DFT results

OH-terminated anatase TiO₂(001) (4.7 terminal OH nm⁻²), surface Ti atom (bonded to 5 O, and to N of the adsorbate; 1.5 Å below the adsorbate-free surface's top heavy atom) beside intact adsorbed NEt3, at a coverage of 0.78/nm² by r2SCAN on r2SCAN+rVV10 geometries (remark: the real surface's full reconstruction is left out; at best metastable, as a reacted form is lower) => net Bader charge of the titanium atom in the ground state 2.31 e, Bader charge of Ti with the core hole (hole charge included) 2.09 e
MoN [Pnma], Nb on Mo's site by optB86b-vdW on r2SCAN geometries (remark: not checked against measurements; the perfect host can distort, which makes this less sure) => Nb impurity formation energy, referenced to bulk Nb and bulk Mo -1.17 eV
H/Si(100)-(2×1) with H-Si-Si-H dimers, etch step (*Si)2(*SiH)SnH + H(g) → (*Si)2SnH2 + *SiH• (H• breaking the Sn-Si dimer bond, from the Sn side; Sn in place of the reacting Si atom), computational cell spanning 1.18 nm² in the surface plane by HSE06-D3(BJ)//r2SCAN+rVV10 (remark: its k-points omit Γ, so the gap may be too wide) => computed band gap of the thin slab before the reaction step, including surface states 2.08 eV, E_HOMO − E_vac of the slab before reaction -5.39 eV, E_LUMO − E_vac of the slab before reaction -3.31 eV, computed E_g of the thin slab with adsorbed products, surface states included 1.71 eV
a shorted capacitor of polar (Pca21) Hf0.5Zr0.5O2 (001) on Ti-ended TiN(111) and under Nb-ended NbN(111), 8 cation planes thick, ordered alloy, rock-salt TiN and rock-salt NbN strained to fit the film, abrupt single-domain model, polarization counted from cubic fluorite, polarized toward the top interface by r2SCAN+rVV10 (remark: not checked against measurements) => average out-of-plane polar off-centering of cations relative to anions in the bulk 0.29 Å
gas-phase dissociation Pd(OH)(Me-amd)⁻ → Pd(Me-amd) + OH⁻, Me-amd: N,N'-dimethylacetamidinato by ωB97M-V//ωB97X-D3(BJ) (remark: not checked against measurements) => E_diss at 0 K 2.60 eV
TiCl4 adsorbed on Al-terminated γ-TiAl(110) precovered with 3.7 CH3CH(CH2)CH3 per nm², 1.37 nm² of surface per periodic cell by rev-vdW-DF2 (remark: this method missed its lab check on clean surfaces; the layer rearranges into a higher form than its reference, and a lower one may exist; may include a further rebuilding of the surface) => binding energy to the surface (negative if bound) -0.71 eV, change in adsorption energy relative to the clean surface (positive = weaker binding) 1.74 eV
the reaction SiH2Cl2* → SiH2Cl* + Cl* on Co/Si-terminated CoSi(100) precovered with 3.2 Me-amd per nm², 1.56 nm² cell, Me-amd: N,N'-dimethylacetamidinate by harmonic transition-state theory on RPBE//rev-vdW-DF2 (remark: the layer has a lower arrangement that the search missed; any barrier to entering the layer is left out) => common logarithm of the reaction probability per surface collision from the gas phase at 300 °C, layer blocking not included -24.4
the reaction HCOOH* → CHOH* + O* on Ir(211) precovered with 9.1 CO per nm², 1.09 nm² cell by harmonic transition-state theory on rev-vdW-DF2 (remark: this method missed its lab check on clean surfaces' barriers; the barrier may be too high, as the path starts above the reactants' lowest state) => log10(k_1/s⁻¹), forward step, T = 200 °C -2.3, log10(k_1/s⁻¹), forward step, T = 300 °C 0.3, log10(k_1/s⁻¹), forward step, T = 400 °C 2.1, log10 of the backward rate constant in site⁻¹ s⁻¹ at 300 °C and unit coverages 8.6, common logarithm of the reaction probability per surface collision from the gas phase at 300 °C, layer blocking not included -12.6
iridium monosilicide(101) surface [Pnma], MnP-type structure (b < a < c), 16.6 Å slab relaxed in a 1×1 cell, cleaved between atomic planes 0.98 Å apart, Si-terminated on both sides by DFT-r2SCAN => E_vac − E_F 5.22 eV; vs measured: IrSi (Pnma): work function 5.08 eV (photoemission in UHV)
Si0.5Ge0.5(100)-(2×1), with one F on each dimer atom, etch step F(g) → F (on the site's own Si), with the surface's Si-Si parted (the first reaction of F• near the Si-Ge dimer bond of (*GeF)(*Si)2SiF), at a site where one Si atom starts bonded to F at 1.59, Si at 2.35, Si at 2.36, Ge at 2.47 Å, 1.22 nm² cell by r2SCAN+rVV10 (remark: not checked against measurements; its electronic state is in doubt; one random arrangement of the alloy) => reaction energy from the separated reactants to the product -3.65 eV
protonolysis reaction TiBr₄ + CH₃CH(CH₃)OH → Ti(CH₃CH(CH₃)O)Br₃ + HBr in the gas phase by ωB97M-V//ωB97X-D3(BJ) (remark: this method missed its lab check on transition metals' reaction enthalpies) => Gibbs free energy of the products relative to the reactants at 200 °C and 1 bar -26.1 kJ/mol, Gibbs free energy of the products relative to the reactants at 300 °C and 1 bar -24.2 kJ/mol, Gibbs free energy of the products relative to the reactants at 400 °C and 1 bar -22.3 kJ/mol
the aqueous oxidation of the Si-Si bond of SiH2(OH)-SiH3 (a cluster model of silicon) by H2O2 with HF, 3 further explicit waters, etchant at 1 mol/L, its parts already together, an alternative to the lowest path found, multistep oxidation by ωB97M-V/C-PCM//B3LYP-D4 (remark: this method missed its lab check) => Gibbs free energy of activation ΔG‡ at 25 °C for the greatest climb from the reactants or any previously reached minimum 112.6 kJ/mol